| formula | symmetry | case | method | cell volume per atom [A^3/atom] | experimental value |
|---|---|---|---|---|---|
| α-bismuth selenide | - | - | DFT (LDA) | 27.3 | volume 28.38 Å³/atom (diffraction) |
| rhombohedral Mg₂TiGeO₆ | R3, rhombohedral | - | PET-OMat-S (machine-learned potential) | 10.3 | - |
| orthorhombic NbNiSi₄ | F222, orthorhombic | at 2 gigapascals | PET-MAD-S 1.6 (machine-learned potential) | 13.3 | - |
| tetragonal MgZnO₂ | P4̄m2, tetragonal | under biaxial strain of -1.5% in the (001) plane | optB88-vdW | 12.2 | - |
| hexagonal dicobalt germanide | - | - | DFT-PBEsol | 11.1 | - |
| w-aluminum nitride | - | +3% uniaxial strain parallel to [112̄0] | MEAM (force field) | 10.5 | unstrained AlN (P63mc): volume 10.43 Å³/atom (diffraction) |
| tetragonal LaB₂ | I4/mmm, tetragonal | - | DFT-r2SCAN | 19.3 | - |
| trigonal ZrPtSSe₃ | P3m1, trigonal | - | rev-vdW-DF2 | 23.1 | - |
| Pb4C3Ge | Amm2 | -3% biaxial strain in the (010) plane | DFT-PBEsol | 20.7 | - |
| A7 antimony | - | - | DFT-PBEsol | 29.8 | volume 30.20 Å³/atom (diffraction) |
| rock-salt YSb | Fm-3m | at 4.5 GPa | DFT-r2SCAN | 28.0 | YSb (Fm-3m) at ambient pressure: volume 29.28 Å³/atom (diffraction) |
| tetragonal AgIn | P4/mmm, tetragonal | under biaxial strain of -1% in the (100) plane | DFT-PBE | 21.2 | - |
| trigonal Sc₂GeSb₂Se₇ | P3̄m1, trigonal | - | DFT (LDA) | 23.7 | - |
| orthorhombic VNbO₄ | Cmmm, orthorhombic | under biaxial strain of +3% in the (010) plane | CHGNet 0.3.0 (machine-learned potential) | 11.9 | - |
| MgHfAgTl | F-43m | - | DFT (LDA) | 19.3 | - |
| Sr3Hf2TiO9 | P4/mmm | - | DFT-PBEsol | 13.1 | - |
| orthorhombic Ti₃VSi₂Ge₂ | Pmmm, orthorhombic | - | DFT-PBE | 15.1 | - |
| hexagonal nickel monosilicide (NiSi) | P6₃/mmc, hexagonal | - | DFT-PBE | 12.9 | NiSi (Pnma): volume 12.10 Å³/atom (diffraction) |
| tetragonal CoPd₃Ni₂Si₃ | I4̄m2, tetragonal | at 6 gigapascals | PET-OMat-S (machine-learned potential) | 14.0 | - |
| rhombohedral PbSnSTe | R3m, rhombohedral | under biaxial strain of +2.4% in the (0001) plane | DFT-PBEsol | 28.8 | - |
| orthorhombic In₂TeS | Fmmm, orthorhombic | - | DFT-PBEsol | 28.1 | - |
| tetragonal CaCoNiP₂ | I4̄m2, tetragonal | +1.2% uniaxial strain parallel to [001] | DFT-PBEsol | 13.9 | - |
| Ge2ZrHfO6 | Pmm2 | - | SevenNet-0 (machine-learned potential) | 14.2 | - |
| InGaAl2P4 | Pm | - | PET-OMat-S (machine-learned potential) | 22.2 | - |
| cubic GaAlSb₂ | F4̄3m, cubic | - | DFT-PBE | 30.1 | - |
| orthorhombic silica (SiO₂) | Ima2, orthorhombic | under biaxial strain of +0.75% in the (100) plane | non-SCC DFTB (tight binding) | 16.9 | unstrained SiO2 (P3221): volume 12.58 Å³/atom (298 K, diffraction) |
| trigonal HfV₅CN₅ | P3m1, trigonal | - | DFT-PBE | 9.5 | - |
| TbY2O4Cl | P4/mmm | at 3 GPa | SevenNet-l3i5 (machine-learned potential) | 16.7 | - |
| orthorhombic titanium monosilicide (TiSi) | Cmmm, orthorhombic | -1.2% uniaxial strain parallel to [001] | DFT-PBE | 14.6 | - |
| rock-salt SnSe | Fm-3m | +0.8% biaxial strain in the (001) plane | DFT-r2SCAN | 27.6 | unstrained SnSe (Fm-3m): volume 27.27 Å³/atom (diffraction) |
| monoclinic Al₈As₇Sb | Pm, monoclinic | -2.4% uniaxial strain parallel to [010] | DFT-PBEsol | 23.4 | - |
| orthorhombic Hf₂SnSiO₈ | Immm, orthorhombic | - | DFT-r2SCAN | 11.1 | - |